## wurtzite InN [P63mc]
LAK results
V/N: 16.2 A^3/atom
measured: volume = 15.39 Å³/atom (diffraction)